Q: What does r²SCAN give for Co3Pt4Ni2 in No. 12?
A: The lattice constant a is 8.137 Å, the lattice constant b is 3.796 Å, the lattice constant c is 7.870 Å, the density is 15.25 g/cm³, the mean distance to the nearest neighbour is 2.565 Å and the β of the conventional cell is 105.7 °.

Task: estimate the r²SCAN result for As substituting for Bi in La7Bi2SbN2 in No. 139 (sublattice concentration 1/4).
Answer: lattice constant a 5.028 Å, lattice constant c 26.74 Å, mean distance from the doped site to its 9 nearest neighbours 3.468 Å and change in volume per atom -1.774 %

Task: estimate the r²SCAN result for S substituting for O (next to 2 Ir) in Ca2Ir2O7 in I41/amd (1 in 28).
Answer: lattice constant a 7.250 Å, lattice constant c 10.32 Å, mean distance from the doped site to its 2 nearest neighbours 2.179 Å and change in volume per atom 2.582 %

Q: What does r²SCAN give for monoclinic LaTaO4 in P21/c?
A: The lattice constant a is 7.675 Å, the lattice constant b is 5.576 Å, the lattice constant c is 7.818 Å and the β of the conventional cell is 101.3 °.
Experimentally, it has a = 7.63, b = 5.579, c = 7.822 Å (monoclinic P21/c, ceramic, 303 K, powder diffraction, on the paper's own axes).

Q: What does PBEsol give for a (10-11)-oriented film of Fr2BiF6 (slab thickness of about 8 Å, surface indexed in the ordered cell)?
A: The lattice constant a is 6.578 Å, the lattice constant b is 15.32 Å, the mean distance to the nearest neighbour is 2.365 Å and the height between the outermost atoms is 6.468 Å.

Task: estimate the r²SCAN result for Mg substituting for W in MoPt2-type WPt2 (sublattice concentration 1/9).
Answer: lattice constant a 2.773 Å, lattice constant b 3.939 Å, lattice constant c 8.353 Å, mean distance from the doped site to its 12 nearest neighbours 2.798 Å and change in volume per atom 0.259 %

Q: What does r²SCAN give for Mo substituting for Cr in ordered Hf0.5Zr0.5Cr2 in No. 216 (sublattice concentration 1/16)?
A: The lattice constant a is 7.114 Å, the mean distance from the doped site to its 6 nearest neighbours is 2.566 Å and the change in volume per atom is 1.401 %.

Task: estimate the r²SCAN result for O substituting for C (next to 6 W) in Ti2W3C2N3 in No. 156 (sublattice concentration 1/8).
Answer: lattice constant a 2.902 Å, lattice constant c 14.05 Å, mean distance from the doped site to its 6 nearest neighbours 2.233 Å and change in volume per atom 0.156 %

Q: What does r²SCAN give for Sc substituting for Nb (site 3 of 3) in Nb5Si3 in No. 140 (doped with 5% scandium)?
A: The lattice constant a is 6.595 Å, the lattice constant c is 11.93 Å, the mean distance from the doped site to its 11 nearest neighbours is 2.920 Å and the change in volume per atom is 0.691 %.

Task: estimate the r²SCAN result for Li substituting for Ga in MAX-phase Ta2GaC (sublattice concentration 1/8).
Answer: lattice constant a 3.101 Å, lattice constant c 13.65 Å, mean distance from the doped site to its 12 nearest neighbours 2.971 Å and change in volume per atom 0.278 %

Q: What does r²SCAN give for Rh substituting for Ti (site 1 of 2) in γ-Ti3O5 in C2/c (1 in 12)?
A: The lattice constant a is 10.13 Å, the lattice constant b is 5.075 Å, the lattice constant c is 7.187 Å, the mean distance from the doped site to its 6 nearest neighbours is 2.220 Å and the change in volume per atom is 0.869 %.

Q: What does r²SCAN give for O substituting for C (next to 6 Hf) in Hf4Zr3C2N5 in No. 107 (doped with 10% oxygen)?
A: The lattice constant a is 3.240 Å, the lattice constant c is 32.11 Å, the mean distance from the doped site to its 6 nearest neighbours is 2.369 Å and the change in volume per atom is -0.113 %.

Task: estimate the r²SCAN result for ZrTa5Mo6 in No. 71.
Answer: lattice constant a 4.570 Å, lattice constant b 6.475 Å, lattice constant c 13.71 Å, density 12.87 g/cm³, mean distance to the nearest neighbour 2.771 Å and shortest distance between two atoms 2.754 Å

Q: What does r²SCAN give for Sb substituting for Ge in Ag2GeSSe2 in Cmc21 (1 in 6)?
A: The lattice constant a is 12.22 Å, the lattice constant b is 7.145 Å, the lattice constant c is 6.783 Å, the mean distance from the doped site to its 4 nearest neighbours is 2.640 Å and the change in volume per atom is 0.996 %.

Task: estimate the r²SCAN result for Na2ScAgF6 in R3.
Answer: lattice constant a 5.718 Å and lattice constant c 14.99 Å

Task: estimate the r²SCAN result for Br substituting for Te in Cs2TeI4 in No. 139 (sublattice concentration 1/4).
Answer: lattice constant a 8.548 Å, lattice constant c 10.25 Å, mean distance from the doped site to its 4 nearest neighbours 3.036 Å and change in volume per atom -1.005 %

Task: estimate the HSE06 result for AlSiP3 in Pnma.
Answer: lattice constant a 5.864 Å, lattice constant b 9.854 Å and lattice constant c 6.100 Å
In experiments on it, a = 5.861, b = 9.872, c = 6.088 Å (diffraction, on the paper's own axes).

Task: estimate the r²SCAN result for Cd5Se2Te3 in Cm.
Answer: lattice constant a 7.813 Å, lattice constant b 22.60 Å and lattice constant c 4.521 Å

Q: What does r²SCAN give for hexagonal WSi2 in P6222?
A: The lattice constant a is 4.581 Å and the lattice constant c is 6.612 Å.
When it is measured, a = 4.614, c = 6.414 Å (hexagonal).

Task: estimate the r²SCAN result for KMgH9C2O10 in P-1.
Answer: lattice constant a 5.304 Å, lattice constant b 6.663 Å and lattice constant c 6.984 Å

Q: What does r2SCAN+D3(BJ) give for Br substituting for Te in Hf3S3Se2Te in No. 156 (sublattice concentration 1/4)?
A: The lattice constant a is 3.708 Å, the lattice constant c is 18.44 Å, the mean distance from the doped site to its 3 nearest neighbours is 2.766 Å and the change in volume per atom is -0.884 %.

Task: estimate the HSE06 result for Se substituting for O (5-fold site) in Ba2SrWO6 in No. 12 (sublattice concentration 1/24).
Answer: lattice constant a 10.55 Å, lattice constant b 6.021 Å, lattice constant c 6.145 Å, mean distance from the doped site to its nearest neighbour 2.597 Å and change in volume per atom 4.407 %

Q: What does r²SCAN give for Li2Ta3N5 in No. 12?
A: The lattice constant a is 9.816 Å, the lattice constant b is 4.196 Å, the lattice constant c is 9.632 Å, the density is 10.49 g/cm³, the mean distance to the nearest neighbour is 2.087 Å and the β of the conventional cell is 91.05 °.

Task: estimate the r2SCAN+rVV10 result for ReOF2 in No. 12.
Answer: lattice constant a 11.79 Å, lattice constant b 3.705 Å, lattice constant c 5.434 Å, density 7.334 g/cm³, mean distance to the nearest neighbour 1.882 Å and β of the conventional cell 113.6 °